First-principles data

Task: estimate the DFT-LDA result for a nanosheet of rhombohedral molybdenum disulfide (thickness 1 layer).
Answer: IP 6.17 eV
In the lab, MoS2 (2H monolayer, P63/mmc) shows an ionisation energy of 6.02 eV (monolayer, UPS).

Q: What does DFT (PBEsol) give for a Pb2Bi2Te5(010) slab [Cm, monoclinic] (6.3 Å thick layer)?
A: The IP is 4.71 eV.

Q: What does WC give for the (010) surface of tantalum pentoxide (Ta2O5) [Cmmm, orthorhombic] (6.5 Å thick layer)?
A: The IP is 5.64 eV.

Task: estimate the DFT (PBE) result for an ordered CdSe0.5Te0.5(11-20) slab [P3m1, trigonal] (4.5 Å thick layer).
Answer: IP 5.71 eV

Task: estimate the r2SCAN meta-GGA result for a rutile titanium dioxide(001) slab [P4_2/mnm, tetragonal] (8.8 Å thick layer).
Answer: IP 6.63 eV
In experiments on it, the ionisation energy is 7.36 eV (single crystal, (001) face, photoelectron spectroscopy).

Q: What does HSE06@PBE give for a zinc-blende indium phosphide(110) slab [F-43m, cubic] (16.6 Å thick layer)?
A: The IP is 5.56 eV.
In the lab, the (110) surface of InP (F-43m) shows an ionisation energy of 5.85 eV ((110) face, photoemission).

Q: What does DFT (PBEsol) give for a Sc4AlInN6(010) slab [Cmmm, orthorhombic] (20.2 Å thick layer)?
A: The IP is 3.89 eV.

Q: What does DFT (PBE) give for a Si_B center in a sheet of boron nitride (BN) (1 out of 16)?
A: The IP is 4.56 eV.